Simulation summary

DFT-PBE predicts that ordered Zr0.75Hf0.25O2 [P-4m2] (-2% biaxial strain parallel to (001)) has an electron band mass of 0.90 m0. DFT-PBEsol predicts that wurtzite aluminium nitride (-2.4% biaxial strain parallel to (10-10)) has an electron band mass of 0.31 m0. DFT-PBEsol predicts that a 2D form of gallium monoselenide has an electron band mass of 0.15 m0. DFT-PBEsol gives Al3P2As [P3m1] an electron band mass of 0.32 m0. LAK predicts that Rb2Ni3S4 [Fmmm] (-1.5% uniaxial deformation along [010]) has an electron band mass of 1.06 m0. PBE+D3(BJ) predicts that beta-bismuth(I) iodide (ε_biax = +4.5% in the (001) plane, all other strains zero) has an electron band mass of 0.18 m0. As measured, BiI (C2/m) has an electron mass of 0.15 m_e (2.6e+18 carriers per cm³, in the basal plane, Shubnikov-de Haas cyclotron mass). DFT-PBE predicts that KBiTi2O6 [Amm2] has an electron band mass of 1.38 m0. DFT-PBE gives ordered PbS0.2Te0.8 [I4/mmm] an electron band mass of 0.19 m0. DFT-r2SCAN gives ordered Ga0.5Al0.5N [P3m1] (+1% biaxial strain parallel to (0001)) an electron band mass of 0.24 m0. DFT (LDA) gives ordered Hf0.75Zr0.25O2 [P-43m] an electron band mass of 0.91 m0. DFT-PBEsol gives Sc4Al3N7 [R-3m] (-2% biaxial strain parallel to (0001)) an electron band mass of 0.30 m0. AM05 predicts that melilite-type Ba2MgGe2O7 has an electron band mass of 0.40 m0. rSCAN gives a 2D form of stannic sulfide (biaxially strained in plane by +3%) an electron band mass of 0.40 m0. DFT-PBEsol gives Li2TaNbO6 [C2/m] (-2.4% uniaxial strain along [100]) (remark: doubtful) an electron band mass of 1.57 m0. DFT-PBE gives Ga2Al5P2As5 [R3m] (-4.5% strain along [1-100], no Poisson relaxation) an electron band mass of 0.38 m0. DFT-PBEsol gives Cu2InAlTe4 [I-4] (-2.4% uniaxial strain along [110]) an electron band mass of 0.06 m0. revPBE+U+D4 gives Mg2ZnO3 [P-3m1] an electron band mass of 0.35 m0. DFT-PBE gives Al6N5P [Cm] an electron band mass of 0.27 m0. DFT-PBEsol gives CdMgSSe [P3m1] (+1.5% biaxial strain in the (11-20) plane) an electron band mass of 0.16 m0. DFT-PBEsol gives Ba3BPO7 [P63mc] an electron band mass of 0.59 m0. DFT-PBE predicts that perovskite potassium metatantalate (-3% biaxial strain parallel to (001)) has an electron band mass of 0.39 m0. As measured, unstrained KTaO3 (perovskite, Pm-3m) has an electron mass of 0.8 m_e (density-of-states, Seebeck coefficient). PBE+D3(BJ) predicts that 3R-moly disulfide [R3m] (+1% biaxial strain parallel to (0001)) (remark: doubtful) has an electron band mass of 0.67 m0. When MoS2 (P63/mmc) is measured, the electron mass is 0.85 m_e (approximate, electron-doped surface layer, density of order 1e13 cm-2, ARPES). PW91 predicts that ordered CsPbCl2.5Br0.5 [Cmmm] has an electron band mass of 0.28 m0. DFT (LDA) gives a 2D form of HfZrSeS3O2 (biaxially strained in plane by +2%) an electron band mass of 0.72 m0.